ScInGa2N4 (space group P3m1) | HSE06 | calculated E_gap: 2.2 eV
TiMo2 (space group #65) | PET-OMAD-S (machine-learned potential) | lowest zone-center optical phonon frequency (negative if imaginary): 136.3 cm-1
ScCuO2 (space group #113) | evGW0@r²SCAN | calculated direct gap E_g,dir: 1.951 eV [measured: ScCuO2 (3-layer polytype, R-3m): optical gap 3.88 eV (powder, UV-vis absorption spectra)]
ordered W0.5Mo0.5Pt (space group #139) | HSE06 (remark: doubtful: it includes the strain energy of another functional's geometry) | heat of formation: -0.2 eV atom⁻¹
MgZrN2 (space group #166) | QSGW (remark: doubtful: the step to a band edge, which was taken from another method's bands, may not hold here) | calculated E_gap: 2.4 eV
BaLaPd2P2 (space group #164) | HSE06 | incompressibility: 87 GPa
NaLi2BrI2 (space group #139), under 3 GPa | MS1 | calculated E_gap: 5.3 eV
Zr3Ir2NiZnAl2 (space group #38), in the unit cell of Ti3Ir2NiZnAl2 | PBEsol (remark: doubtful) | electron-phonon interaction constant lambda: 0.622
RbIO3 (rubidium iodate) (space group #31) | PBEsol (remark: doubtful) | average distance from each atom to its closest neighbor: 2.077 Å
La2PdZnO6 (space group #148) | TASK | harmonic average of the effective mass of holes over crystal directions: 2.357 m_e
KAlSbH (space group #160) | r²SCAN | atomic volume: 26 Å³/atom
YTlGeI6 (space group #149) | PBEsol (remark: without LO-TO splitting) | ω_max(Γ): 172 cm-1
HgBr (mercurous bromide) (space group #139) | HSE06+D3 (remark: doubtful: two programs disagree under rev-vdW-DF2) | calculated E_gap: 3.1 eV
HfTi2Ru (space group P4/mmm) | PET-OMat-S (machine-learned potential) | c44: 62.99 GPa | polycrystalline Poisson's ratio ν (Hill average): 0.297 | polycrystalline longitudinal sound velocity: 4.851 km s⁻¹ | v_t (polycrystal): 2.605 km s⁻¹ | θ_D from elastic constants: 336.5 K
PdCu2 (space group #12), under 4 GPa | PET-OMat-S (machine-learned potential) | atomic volume: 13 Å³/atom
ordered Hg0.5Zn0.5S0.5Se0.5 (space group #186) | TASK | calculated direct gap E_g,dir: 1.360 eV